First-principles data

| formula | symmetry | system | functional | remark | average volume per atom [Å³ per atom] | measured |
|---|---|---|---|---|---|---|
| monoclinic PbSi4C4Sn | Cm, No. 8 | - | DFT-PBEsol | - | 13.6 | - |
| Zr4S2Se5Te | P3m1 | -0.75% biaxial strain in the (0001) plane | r²SCAN+D3(BJ) | - | 25.1 | - |
| tetragonal cesium silver copper bromide Cs2AgCuBr6 | I4/mmm, No. 139 | - | DFT-r2SCAN | - | 32.0 | - |
| monoclinic GeIBr2 | C2/m, No. 12 | under 3 GPa pressure | r²SCAN+D3(BJ) | - | 31.3 | - |
| tetragonal hafnium titanium cobalt silicide HfTiCoSi2 | I-4m2, No. 119 | - | DFT (LDA) | - | 15.1 | - |
| hexagonal zirconium monosulfide | P-62m, No. 189 | - | DFT-PBEsol | - | 19.2 | ZrS (P4/nmm): volume = 19.88 Å³/atom (diffraction) |
| monoclinic Fe-Pt-Ni compound Fe2Pt3Ni2 | C2/m, No. 12 | - | DFT-PBEsol | - | 12.9 | - |
| orthorhombic niobium boride Nb3B4 | Immm, No. 71 | - | DFT-PBEsol | - | 10.3 | volume = 10.97 Å³/atom (diffraction) |
| monoclinic strontium magnesium zinc germanide Sr4MgZn3Ge4 | C2/m, No. 12 | - | DFT-r2SCAN | - | 25.2 | - |
| CaHF | F-43m | - | DFT-r2SCAN | - | 13.4 | - |
| rhombohedral sodium zinc arsenide NaZn4As3 | R-3m, No. 166 | ε_[11-20] = +0.8%, uniaxial | DFT-HSE06 | - | 20.7 | unstrained NaZn4As3 (R-3m): volume = 20.61 Å³/atom (200 K, diffraction) |
| monoclinic Ag2SbInTe4 | C2, No. 5 | - | DFT-PBEsol | doubtful: it relaxed to a cell whose proportions differ from the given one's by over 8% | 34.5 | - |
| trigonal nickel rhodium fluoride NiRhF6 | P312, No. 149 | - | DFT-r2SCAN | - | 11.3 | - |
| tetragonal Fe-Pd-Ni compound FePd2Ni5 | I4/mmm, No. 139 | under 1.5 GPa pressure | CHGNet 0.3.0 (machine-learned potential) | - | 12.0 | - |
| trigonal Ga3NSb2 | P3m1, No. 156 | - | DFT-r2SCAN | - | 22.9 | - |
| trigonal cesium strontium bismuth bromide CsSrBiBr6 | P-31c, No. 163 | - | DFT-PBEsol | - | 43.6 | - |
| tetragonal In2AsP | P4/mmm, No. 123 | - | GFN1-xTB (tight binding) | - | 19.6 | - |
| cubic Ni-Ag compound Ni3Ag | Pm-3m, No. 221 | - | DFT-r2SCAN | - | 12.2 | - |
| orthorhombic Sr-Cd-Zn-Ag compound SrCd6ZnAg3 | Amm2, No. 38 | under 2 GPa pressure | PET-OMAD-S (machine-learned potential) | - | 20.7 | - |
| triclinic C2F6Hg2O6S2 | P-1, No. 2 | under 1.5 GPa pressure | HSE06+D3 | - | 13.8 | C2F6Hg2O6S2 (P-1) at ambient pressure: volume = 15.53 Å³/atom (diffraction) |
| rhombohedral Pt-Ni-Pb compound PtNi2Pb4 | R-3m, No. 166 | - | DFT-r2SCAN | - | 21.6 | - |
| RhAg3Cu4 | P2/m | +1.6% biaxial strain in the (001) plane | DFT-PBEsol | - | 14.0 | - |
| tetragonal iron cobalt germanide Fe2CoGe | P4/mmm, No. 123 | - | DFT-PBEsol | - | 11.3 | - |
| CuFeBi | P4/nmm | +1.6% uniaxial strain along [001] | PET-OMat-S (machine-learned potential) | - | 18.0 | - |